Calculated properties

Within MACE-MPA-0 (machine-learned potential), high quartz (SiO2) (+1.2% uniaxial strain along [0001]) is found to have a volume per atom of 14 Å^3/atom. In experiments on unstrained SiO2 (P6222), the volume is 13.23 Å³/atom (diffraction). Li2Cu2Pd in R-3m, #166 was studied in DFT-r2SCAN, where its volume per atom equals 12 Å^3/atom.